{"compound": "CdO", "space_group": "F-43m", "system": "(110) surface, 5.4 Å film", "method": "GGA-PBEsol", "calculated band gap [eV]": 0.8, "lab value": "bulk CdO (Fm-3m): optical gap = 2.3 eV (direct)"}
{"compound": "hafnium nitride (101̄0)", "space_group": "P6₃/mmc", "system": "8.2 Å slab", "method": "rVV10", "calculated band gap [eV]": 0.0, "lab value": "bulk HfN (Fm-3m): band gap = 0 eV (a metal, no gap)"}
{"compound": "CuZnCdScS₄", "space_group": "I4̄", "method": "GGA-PBE", "calculated band gap [eV]": 1.6}
{"compound": "ordered Hf₀.₂₅Zr₀.₇₅O₂", "space_group": "C2/m", "method": "PBE0", "calculated band gap [eV]": 6.1}
{"compound": "calcium nitride hydride", "space_group": "P3̄m1", "method": "HSE06@PBE", "calculated band gap [eV]": 2.8}
{"compound": "ordered GaAs₀.₅P₀.₅ (010)", "space_group": "Cm", "system": "17.6 Å slab", "method": "HSE06@PBE", "calculated band gap [eV]": 1.8, "lab value": "bulk GaAs0.5P0.5 (alloy, F-43m): band gap = 2.0 eV (300 K)"}
{"compound": "Ta-W compound TaW₂", "space_group": "Fmmm", "system": "(001) surface plane, 6.8 Å slab", "method": "GGA-PBE", "calculated band gap [eV]": 0.0}
{"compound": "ScZnInO₄ (scandium zinc indium oxide)", "space_group": "R3m", "system": "(112̄0) surface plane, 8.5 Å slab", "method": "HSE06 hybrid DFT", "calculated band gap [eV]": 3.4}
{"compound": "GaInAsSb", "space_group": "P3m1", "method": "revPBE", "calculated band gap [eV]": 0.0}
{"compound": "ordered Hg₀.₅Zn₀.₅Te (112̄0)", "space_group": "P3m1", "system": "9.0 Å slab", "method": "HSEsol", "calculated band gap [eV]": 1.8}
{"compound": "Hf-Au-Zn compound Hf₄AuZn", "space_group": "C2/m", "method": "PW91", "calculated band gap [eV]": 0.0}
{"compound": "NbWTe₄ (niobium tungsten telluride)", "space_group": "Cm", "system": "nanosheet, layer count 2", "method": "vdW-DF-cx", "calculated band gap [eV]": 0.0}